ZnO (zinc monoxide) in P4_2/mnm, #136, pressurized to 3 GPa | PBEsol | lattice parameter a: 5.469 Å | lattice parameter c: 3.246 Å | crystallographic density D_x: 5.568 g cm⁻³ | mean nearest-neighbour distance: 1.927 Å | shortest bond length from Zn to its first coordination sphere: 1.927 Å | d_max from Zn to its first coordination shell: 1.999 Å [expt.: ZnO (wurtzite, P63mc) at ambient pressure: density 5.7 g/cm³ (300 K)]
HfZr2Ti2N5 in R-3m, #166, uniaxial strain ε = +2% along [0001] | PBEsol | lattice parameter a: 3.101 Å | lattice parameter c: 38.96 Å | crystallographic density D_x: 8.086 g cm⁻³ | mean nearest-neighbour distance: 2.189 Å | shortest bond length from N to its first coordination sphere: 2.141 Å | d_max from N to its first coordination shell: 2.288 Å
WTiO4 in Cmmm, #65, uniaxial strain ε = +3% along [010] | PBE | lattice parameter a: 6.696 Å | b lattice parameter: 7.133 Å | lattice parameter c: 2.844 Å | crystallographic density D_x: 7.229 g cm⁻³ | mean nearest-neighbour distance: 1.999 Å | shortest bond length from O to its first coordination sphere: 1.975 Å
TaMn2 Laves phase, (0001) biaxial strain, ε = -0.8% | PBEsol | lattice parameter a: 4.709 Å | lattice parameter c: 7.852 Å | crystallographic density D_x: 12.81 g cm⁻³ | mean nearest-neighbour distance: 2.464 Å | shortest bond length from Mn to its first coordination sphere: 2.281 Å | d_max from Mn to its first coordination shell: 2.428 Å [expt.: unstrained TaMn2 (MgZn2 type (C14), P63/mmc): a = 4.852, c = 7.911 Å]
AlInO3 in R3c, #161, (0001) biaxial strain, ε = +1.6% | PBEsol | lattice parameter a: 5.233 Å | lattice parameter c: 13.19 Å | crystallographic density D_x: 6.048 g cm⁻³ | mean nearest-neighbour distance: 1.952 Å | shortest bond length from In to its first coordination sphere: 2.123 Å | d_max from In to its first coordination shell: 2.300 Å
CsCl-type CoGa | PBEsol | lattice parameter a: 2.840 Å | crystallographic density D_x: 9.329 g cm⁻³ | mean nearest-neighbour distance: 2.459 Å [expt.: a = 2.88 Å (CsCl type)]
Mo3Fe3Sn2 in Amm2 | PBEsol | lattice parameter a: 4.465 Å | b lattice parameter: 5.509 Å | lattice parameter c: 9.865 Å | crystallographic density D_x: 9.482 g cm⁻³ | mean nearest-neighbour distance: 2.591 Å | shortest bond length from Sn to its first coordination sphere: 2.722 Å
CsRb2NiF6 in R-3, #148 | PBE+U | lattice parameter a: 6.757 Å | lattice parameter c: 15.39 Å
Sm2V2Ni3Ge3 in Ibam, #72 | PBE | lattice parameter a: 9.380 Å | b lattice parameter: 12.18 Å | lattice parameter c: 6.027 Å
Ni in Fm-3m, spins ferromagnetic | PBEsol | lattice parameter a: 3.460 Å | crystallographic density D_x: 9.415 g cm⁻³ | mean nearest-neighbour distance: 2.446 Å [expt.: Ni (Fm-3m): a = 3.52 Å, density 8906 kg/m³ (293 K, 99.9% pure)]
Pb2RuNbO6 in P4/mmm, #123, (001) biaxial strain, ε = +1% | PBE | lattice parameter a: 4.093 Å | lattice parameter c: 7.972 Å | crystallographic density D_x: 8.756 g cm⁻³ | mean nearest-neighbour distance: 2.153 Å | shortest bond length from O to its first coordination sphere: 1.959 Å | d_max from O to its first coordination shell: 2.047 Å
InGa2Bi3 in P3m1, -0.8% biaxial strain in the (0001) plane | PBEsol | lattice parameter a: 4.524 Å | lattice parameter c: 11.32 Å | crystallographic density D_x: 7.293 g cm⁻³ | mean nearest-neighbour distance: 2.764 Å | shortest bond length from Bi to its first coordination sphere: 2.736 Å | d_max from Bi to its first coordination shell: 2.898 Å
Co5Cu in P-62m, #189, uniaxial strain ε = +2.4% along [1-100] | PBEsol | lattice parameter a: 4.330 Å | lattice parameter c: 3.982 Å | crystallographic density D_x: 9.359 g cm⁻³ | mean nearest-neighbour distance: 2.447 Å | shortest bond length from Cu to its first coordination sphere: 2.459 Å | d_max from Cu to its first coordination shell: 2.519 Å
Ba2ZrTiO6 in P4/mmm, #123, P4/mmm starting geometry | PBE | lattice parameter a: 5.821 Å | lattice parameter c: 4.150 Å | crystallographic density D_x: 6.021 g cm⁻³ | mean nearest-neighbour distance: 2.204 Å | shortest Ti nearest-neighbor distance: 1.998 Å
Mn3Co3Sn2 in P-4m2, -2.4% biaxial strain in the (001) plane | PBEsol | lattice parameter a: 3.635 Å | lattice parameter c: 7.895 Å | crystallographic density D_x: 9.216 g cm⁻³ | mean nearest-neighbour distance: 2.571 Å | shortest bond length from Sn to its first coordination sphere: 2.570 Å | d_max from Sn to its first coordination shell: 2.710 Å
Gd3AuCu2 in Fd-3m | PBE+U | lattice parameter a: 12.91 Å
MoPtSe4 in P-6m2, #187 | rVV10 | lattice parameter a: 3.455 Å | lattice parameter c: 12.81 Å | crystallographic density D_x: 7.611 g cm⁻³ | mean nearest-neighbour distance: 2.590 Å
Ba2NiOF5 in C2/c, #15 | PBE+U | lattice parameter a: 8.179 Å | b lattice parameter: 8.412 Å | lattice parameter c: 8.155 Å | conventional-cell β: 90.10 deg
Pd3Zn3SnGe in Pm, #6 | PBEsol | lattice parameter a: 4.722 Å | b lattice parameter: 4.469 Å | lattice parameter c: 5.790 Å | crystallographic density D_x: 9.609 g cm⁻³ | mean nearest-neighbour distance: 2.655 Å | conventional-cell β: 91.57 deg
CuGaS2 (copper thiogallate) in R-3m, #166, (0001) biaxial strain, ε = +1.5% | r²SCAN | lattice parameter a: 3.580 Å | lattice parameter c: 17.20 Å | crystallographic density D_x: 5.152 g cm⁻³ | mean nearest-neighbour distance: 2.511 Å | shortest bond length from Ga to its first coordination sphere: 2.507 Å | d_max from Ga to its first coordination shell: 2.507 Å [expt.: unstrained CuGaS2 (I-42d): density 4.369 g/cm³ (single crystal)]
YCl3 (yttrium trichloride) in P6_3/m, #176 | r²SCAN | lattice parameter a: 7.504 Å | lattice parameter c: 3.956 Å | crystallographic density D_x: 3.361 g cm⁻³ | mean nearest-neighbour distance: 2.764 Å | shortest bond length from Y to its first coordination sphere: 2.764 Å | d_max from Y to its first coordination shell: 3.002 Å [expt.: YCl3 (C2/m): density 2.67 g/cm³]
SnSi5C6 in Pm, #6, (001) biaxial strain, ε = +0.75% | PBEsol | lattice parameter a: 5.524 Å | b lattice parameter: 3.185 Å | lattice parameter c: 7.736 Å | crystallographic density D_x: 4.040 g cm⁻³ | mean nearest-neighbour distance: 1.903 Å | shortest bond length from C to its first coordination sphere: 1.843 Å
MgLa2Ni2 in P4/mbm, #127, (001) biaxial strain, ε = +1% | PBEsol | lattice parameter a: 7.565 Å | lattice parameter c: 3.817 Å | crystallographic density D_x: 6.377 g cm⁻³ | mean nearest-neighbour distance: 2.812 Å | shortest bond length from La to its first coordination sphere: 2.927 Å | d_max from La to its first coordination shell: 2.946 Å [expt.: unstrained MgLa2Ni2 (P4/mbm): a = 7.645 Å (X-ray diffraction)]
Hf3Ni4Ge4 in Immm, #71 | PBE | lattice parameter a: 3.912 Å | b lattice parameter: 6.513 Å | lattice parameter c: 12.92 Å